DFT (PBE) run on CeTi2Si2 (space group I4/mmm) finished: magnetic moment per atom = 0.00 μB per atom
an optimally tuned hybrid (PBE-based, with a spin-orbit correction) run on Li2Te (space group P63/mmc) finished: theoretical difference between the minimum direct gap and the fundamental gap with the optimally tuned hybrid functional = 0.59 eV
r2SCAN meta-GGA run on Cs2Se3 (space group Cmc21) finished: magnetic moment per atom = 0.00 μB per atom
DFT (PBE) run on Li2MoO4 (space group Fd-3m) finished: cell volume per atom = 11.0 A^3/atom [observed: Li2MoO4 (R-3): volume = 13.49 Å³/atom (150 K, diffraction)]
G0W0@r2SCAN run on LiCaAlN2 (space group P21/c) finished: G0W0-corrected r2SCAN minimum direct band gap = 4.78 eV, difference between the direct and fundamental band gaps (G0W0 from r2SCAN) = 0.02 eV
the RPA on the volume (on PBEsol's orbitals) run on Li3BiO4 (space group I4/mmm) finished: RPA equilibrium volume = 9.97 A^3/atom
r2SCAN+rVV10 run on NaCaCl3 (space group Imm2) finished: enthalpy of formation = -2.52 eV atom⁻¹
r2SCAN meta-GGA run on SbCN3 (space group R-3c) finished: enthalpy of formation = 0.31 eV atom⁻¹
r2SCAN meta-GGA run on CaAu4In (space group Cmmm) finished: cell volume per atom = 21.3 A^3/atom
HSE06 hybrid DFT run on Ag3AsO4 (space group R3c) finished: theoretical energy band gap = 1.43 eV [observed: Ag3AsO4 (P-43n): band gap = 1.6 eV (powder)]
HSE06 hybrid DFT run on LiLu2SbO6 (space group R3) finished: enthalpy of formation = -2.67 eV atom⁻¹
HSE06 hybrid DFT run on Ag2MgSe2 (space group P-42m) finished: theoretical Eg^dir = 1.23 eV